Simulation summary

scheelite-type BaMoO<sub>4</sub>(001) surface (I4<sub>1</sub>/a), 9.5 Å thick by PBEsol → calculated smallest direct gap 3.941 eV; vs experimental value: BaMoO4 (I41/a): optical gap 4.43 eV (at an unstated temperature, by optical absorption, on a single crystal)
ordered AlP<sub>0.2</sub>Sb<sub>0.8</sub> (R3m) by LDA → calculated smallest direct gap 0.273 eV